At the r2SCAN level, a C(N) center (next to 1 Nb and 5 Ti) in orthorhombic Ti3NbN4 in Cmmm, orthorhombic (6.25% C-doped) shows a lattice parameter along the a axis of 6.086 Å, a unit-cell parameter b of 8.581 Å, a cell parameter along the c axis of 3.028 Å, a mean distance between the dopant and its 6 nearest neighbours of 2.119 Å and an atomic volume change ΔΩ/Ω_0 of 0.385 %.

At the rSCAN level, hexagonal ThIr3B2 in P6/mmm, hexagonal shows a density of states N(E) averaged over approximately E_F ± 0.4 eV of 0.350 states/eV per atom.

According to PBE, YInGeSiO7 in P1 (remark: doubtful) has a harmonic mean of the directional hole effective masses of 2.026 m_e.

According to rev-vdW-DF2, the (010) surface of GeSi2N4 in P21/m (5.9 Å film) has an electron affinity χ of 4.77 eV.

At the r2SCAN level, a Bi(Hf) center (site 1 of 2) in orthorhombic Hf3SnO8 in Immm, orthorhombic (1 of 6 replaced) shows a lattice parameter along the a axis of 6.503 Å, a unit-cell parameter b of 6.832 Å, a cell parameter along the c axis of 6.860 Å, a mean distance between the dopant and its 6 nearest neighbours of 2.200 Å and an atomic volume change ΔΩ/Ω_0 of 2.775 %.

At the HSE06@PBE level, a neutral H(i) center in triclinic SiO2 in P1, triclinic (24 atoms/cell) shows a calculated largest E_g near the Fermi energy of 6.706 eV, a calculated highest occupied to lowest unoccupied eigenvalue gap of 6.706 eV, a net spin magnetisation per cell of 1 μ_B and a highest spin magnetic moment among all atomic sites of 0.264 μ_B. When undoped SiO2 (α-quartz, P3121) is measured, the band gap is 8.9 eV.

At the PBE level, the (0001) surface of Pt2Si3 in P63/mmc (18.2 Å film) shows a mean nearest-neighbor separation of 2.460 Å, a film thickness (nucleus to nucleus) of 16.16 Å and a shortest interatomic contact of 2.367 Å.

At the PBE level, a neutral C(Si) center in hexagonal MoSiC2 in P6_3mc, hexagonal (32 atoms per supercell, pure elements as reference) shows an energy of formation of 3.44 eV.

According to SCAN, the (110) surface of fcc Ca in Fm-3m (17.4 Å film) has a calculated bandgap energy of 0.00 eV. Measurements on bulk Ca (Fm-3m) find a band gap of 0 eV (a metal, no gap).

At the r2SCAN+D3(BJ) level, a Cl(S) center (site 1 of 3) in trigonal WMoS3Te in P3m1, trigonal (1 of 12 replaced) shows a substitution energy E_sub of 1.59 eV.

At the PBEsol level, Ti2AuCu in P4mm (remark: without LO-TO splitting) shows an ω_max(Γ) of 304 cm⁻¹.

At the r2SCAN+D3(BJ) level, a Sb(Se) center (site 1 of 4) in monoclinic NbMo3S4Se4 in Pm, monoclinic (12.5% Sb-doped) shows a lattice parameter along the a axis of 5.675 Å, a unit-cell parameter b of 3.231 Å, a cell parameter along the c axis of 12.97 Å, a mean distance between the dopant and its 3 nearest neighbours of 2.858 Å and an atomic volume change ΔΩ/Ω_0 of 1.427 %.

At the PBE level, a neutral Vac(Ti) center in C54-TiSi2 ((001) biaxial strain ε = +2.4%, 36-atom cell, Si-rich limit) shows an energy of formation of 2.33 eV.

At the rev-vdW-DF2 level, a neutral S(Se) center (site 4 of 4) in triclinic WMoS2Se2 in P1, triclinic (24 atoms per supercell, pure elements as reference) (remark: doubtful: it includes the strain energy of another functional's geometry) shows an energy of formation of -0.63 eV.

At the PBE level, a neutral Vac(La) center in NaCl-type LaAs (32 atoms/cell) shows a density of states N(E) averaged over approximately E_F ± 0.4 eV of 0.377 states/eV per atom.

At the rev-vdW-DF2 level, a 2D form of 3R-MoSe2 (3 monolayers) shows a harmonic mean of the directional hole effective masses of 0.889 m_e.

At the r2SCAN level, tetragonal GeScBiTe4 in I-4m2, tetragonal shows a frequency of the highest optical mode at Γ in the computed cell of 223.4 cm⁻¹.

At the PBEsol level, the (11-20) surface of Sn2SiGe3 in P3m1 (4.2 Å film, hydrogen-capped) shows an ionisation energy of 4.92 eV.

According to PBEsol, the (11-20) trigonal SnSi2Ge3 surface in P3m1, trigonal (H-passivated thin film, t = 8.1 Å) has an excess energy per unit surface area vs. the bulk and free H2 molecules of 0.268 J/m^2.

At the rev-vdW-DF2 level, cubic MgAg2Al in Fm-3m, cubic (remark: doubtful: it includes the strain energy of another functional's geometry) shows a heat of formation of -0.18 eV per atom.

At the TASK level, a neutral Vac(Bi) center in demicheleite-(Cl) (BiSCl) (24 atoms/cell) shows a net spin magnetisation per cell of 1 μ_B and a highest spin magnetic moment among all atomic sites of 0.177 μ_B.

At the PBE+D3(BJ) level, Hf2Sn2Se3S5 in Cm shows a heat of formation of -0.98 eV per atom.

At the PET-OMat-S (machine-learned potential) level, the (11-20) surface of Sn2GeSi in R3m (8.6 Å film, hydrogen-capped) shows an excess energy per unit surface area vs. the bulk and free H2 molecules of 0.278 J/m^2.

At the rVV10 level, the (001) rock-salt ZrC surface (thickness t = 9.3 Å) shows a vacuum work function of 4.09 eV. Experiment gives ZrC (Fm-3m) a work function of 3.8 eV.

At the PBEsol level, the (10-10) hexagonal CoAg surface in P6_3/mmc, hexagonal (thickness t = 6.9 Å) shows a mean nearest-neighbor separation of 2.474 Å, a film thickness (nucleus to nucleus) of 4.981 Å and a shortest interatomic contact of 2.299 Å.

According to PBEsol, the (11-20) trigonal Cd2AsCl surface in P3m1, trigonal (thickness t = 6.6 Å) has a surface energy γ of 0.20 J/m^2.

According to PBE, In4Sb3As in P-43m has a frequency of the highest optical mode at Γ in the computed cell of 179.9 cm⁻¹ and a ΔH_mix relative to InSb (F-43m) and InAs (F-43m) of 14.83 meV atom⁻¹.

At the r2SCAN level, an Al(Ge) center in hexagonal CaHgGeSe3 in P-6, hexagonal (1 of 6 replaced) shows a lattice parameter along the a axis of 7.064 Å, a cell parameter along the c axis of 4.288 Å, a mean distance between the dopant and its 3 nearest neighbours of 2.288 Å and an atomic volume change ΔΩ/Ω_0 of -1.979 %.

At the SCAN level, a Ta(Mo) center in cubic Na2MoO4 (1 of 8 replaced) shows a net spin magnetisation per cell of 1 μ_B and a highest spin magnetic moment among all atomic sites of 0.199 μ_B.

At the PBE level, the (001) tetragonal PbI2 surface in P4_2/mnm, tetragonal (thickness t = 9.5 Å) (remark: doubtful: it includes the strain energy of another functional's geometry) shows a surface energy γ of 0.10 J/m^2.

At the SCAN level, a film, in (111) orientation, of Li2Te (approx. thickness 11 Å, Cu instead of the outermost Li) shows an electron affinity χ of 4.02 eV.

At the PBEsol level, a neutral Vac(In) center in orthorhombic Cu2InGaO4 in Pmma, orthorhombic (32 atoms/cell) shows a net spin magnetisation per cell of 3 μ_B and a highest spin magnetic moment among all atomic sites of 0.247 μ_B.